Calculated properties

r²SCAN+rVV10 gives PmBiO2Br2 (P4mm) a formation energy per atom of -2.26 eV per atom.

r²SCAN+rVV10 gives Bi5 Hg2 In1 (Cm) a formation energy per atom of 0.10 eV per atom.

When Ge3 Ti5 (P63/mcm) is measured, the formation enthalpy is -558 kJ/mol (give or take 0.052, by the third law with an estimated entropy, at 298 K, by Knudsen effusion mass spectrometry). DFT-r2SCAN gives Ge3 Ti5 (P6₃/mcm) a formation energy per atom of -0.75 eV per atom.

DFT-r2SCAN gives Co4 Pt5 (I4/mmm) a formation energy per atom of -0.10 eV per atom.